Computed values

Task: estimate the GGA-PBE result for a Ti-for-Ta substitution (Ti_Ta) in VTaC2 (#166) (1-in-7 replacement).
Answer: ΔE_sub -0.84 eV

Task: estimate the r²SCAN result for neutral In on the Sb site (InSb) (next to 2 Ga and 2 In) in In5Ga2AlSb8 (#38) (cell size N_atoms = 32).
Answer: calculated highest occupied to lowest unoccupied eigenvalue gap 0.000 eV

Task: estimate the rev-vdW-DF2 result for the (001) surface plane of HfTiN2 (#59) (12.5 Å thick layer).
Answer: average DOS within approximately ±0.2 eV of the Fermi level 0.524 states/eV per atom

Task: estimate the GGA-PBEsol result for the (010) surface plane of Ga3As2Sb (#44) (18.5 Å thick layer).
Answer: mean nearest-neighbour distance 2.482 Å, film thickness (nucleus to nucleus) 16.96 Å and shortest interatomic distance d_min 2.451 Å

Q: What does r²SCAN give for a neutral O monovacancy (VO) in Hf5N5O2 (#12) (cell size N_atoms = 36)?
A: The average outward displacement of the defect's nearest neighbors is -0.017 Å and the greatest distance moved by any host atom is 0.100 Å.

Task: estimate the PET-OMat-S (machine-learned potential) result for Y3Sc4N7 (#12).
Answer: formation energy from the elements -1.84 eV per atom

Experiment gives Co (Fm-3m) a Young's modulus of 199.7 GPa (β (fcc), 298 K), a C11 of 225 GPa (298 K), a C12 of 160 GPa (298 K), a C44 of 92 GPa (298 K) and a Poisson's ratio of 0.337 (β (fcc), 298 K). Experiment gives Co (hcp (A3), P63/mmc) a shear modulus of 79.92 GPa.
Q: What does MACE-MPA-0 (machine-learned potential) give for fcc cobalt metal?
A: The G_VRH is 105.5 GPa, the Hill-averaged Young's modulus is 270.4 GPa, the single-crystal elastic constant C11 is 292.7 GPa, the single-crystal elastic constant C12 is 162.9 GPa, the single-crystal elastic constant C44 is 146.1 GPa and the Hill-averaged Poisson ratio is 0.281.

Q: What does GGA-PBE give for Hf2TiSiO8 (I-4m2) (remark: doubtful: it includes the strain energy of another functional's geometry)?
A: The excess enthalpy over a mechanical mixture of I41/amd HfSiO4 and I41/amd HfTiO4 is 8.663 meV per atom.